Computed values

DFT (r2SCAN) gives LaCo₂B₂ (I4/mmm) a theoretical density of 7.01 g cm⁻³, a ΔE vs. competing phases of -56 meV per atom, a crystal binding energy relative to isolated atoms of 5.59 eV/atom and a total DOS at the Fermi energy of 0.40 per eV per atom.
DFT (r2SCAN) predicts that NaZnN (P6₃/mmc) has a net magnetic moment μ of 0.00 μ_B/atom.
DFT (r2SCAN) predicts that Nb₂Ni₆Be₉Ga₂ (R-3m) has an E_form of -0.26 eV/atom.
r2SCAN+U predicts that manganese dioxide (Pbca) has a highest magnetic moment on any atom of 2.51 Bohr magnetons, a volume magnetization μ0M of 0.00 T and an E(lowest non-FM order) − E(FM) of -19.8 meV per magnetic atom. Experimentally, MnO2 (rutile, P42/mnm) has an ordered moment of 2.34 μB (for Mn, neutron scattering).
hybrid DFT (HSE06) gives NbBrF₈ (C2) a computed bandgap of 5.28 eV.
DFT (r2SCAN) predicts that CaMgSn (Pnma) has a −ΔE_rxn for O₂ uptake of 10.99 eV per molecule and a first-step gravimetric O₂ capacity of 8.7 %.
r2SCAN+rVV10 predicts that Rb₂HgNiCl₆ (R-3m) has a net magnetic moment μ of 0.00 μ_B/atom.
r2SCAN+rVV10 gives Ba2Pt3O8 (C2/m) a theoretical density of 8.32 g cm⁻³, a ΔE vs. competing phases of 49 meV per atom and a crystal binding energy relative to isolated atoms of 4.99 eV/atom.
PBEsol+U+V predicts that PtVO₄ (I4₁md) (element: V) has a mean linear-response U of 7.00 eV, an average intersite interaction V with the ligands from linear-response theory of 1.37 eV and a PBEsol+U+V d-orbital weight at the VBM of 19 %.
r2SCAN+U predicts that Cs₂NiO₂(O₂) (C2/m) has a net magnetic moment μ of 0.00 μ_B/atom.
r2SCAN+rVV10 predicts that CsScH2As2O8 (P21/c) has a cell volume per atom of 13.6 Å³/atom. When it is measured, the volume is 13.90 Å³/atom (293 K, diffraction).
DFT (r2SCAN) predicts that clinopyroxene CaMnGe₂O₆ has a theoretical density of 4.51 g cm⁻³, a ΔE vs. competing phases of -4 meV per atom and a crystal binding energy relative to isolated atoms of 5.24 eV/atom.
DFT (r2SCAN) predicts that MnNi₄H₃ (Cm) has a net magnetic moment μ of 0.00 μ_B/atom.
r2SCAN+U predicts that TlBa2UO6 (Fm-3m) (no spin) has a cell volume per atom of 17.4 Å³/atom.
hybrid DFT (HSE06) gives Li₃TaS₄ (Pmn2₁) a net magnetic moment μ of 0.00 μ_B/atom.
DFT (r2SCAN) gives Cr5Ga2Si (I4/mcm) a theoretical density of 6.33 g cm⁻³, a crystal binding energy relative to isolated atoms of 3.56 eV/atom and a total DOS at the Fermi energy of 0.634 per eV per atom.
DFT (r2SCAN) predicts that CmTiTa3C5 (R3m) has a highest magnetic moment on any atom of 6.30 Bohr magnetons, a volume magnetization μ0M of 0.00 T, an absolute DOS spin polarization at EF of 0.0 % and an E(lowest non-FM order) − E(FM) of -14 meV per magnetic atom.
DFT (PBE) predicts that Cs2KAs (P63/mmc) has a cell volume per atom of 46.2 Å³/atom.
DFT (PBE) predicts that Cs₂SrVI₆ (P2₁/c) has a net magnetic moment μ of 0.00 μ_B/atom.
hybrid DFT (HSE06) gives Li2MgS2 (P-4m2) a computed bandgap of 4.36 eV.
DFT (r2SCAN) gives LiIrAl₂ (Fm-3m) a cell volume per atom of 13.5 Å³/atom. As measured, it has a volume of 13.54 Å³/atom (diffraction).
DFT (r2SCAN) predicts that lithium gallium hydride (C2/c) has a theoretical density of 2.06 g cm⁻³ and a crystal binding energy relative to isolated atoms of 2.41 eV/atom.
r2SCAN+D4 gives CH3O2N3S (P-1) an E_form of -0.20 eV/atom.
hybrid DFT (HSE06) predicts that Ca₂YTaO₆ (P2₁/c) has a computed minimum vertical gap between the valence and conduction bands of 5.77 eV, a theoretical density of 5.67 g cm⁻³ and a ΔE vs. competing phases of 3 meV per atom.